1. cadmium(II) telluride (CdTe): DFT (r2SCAN) cell volume per atom 34.9 Å3/atom [measured: volume 34.01 Å³/atom (diffraction)]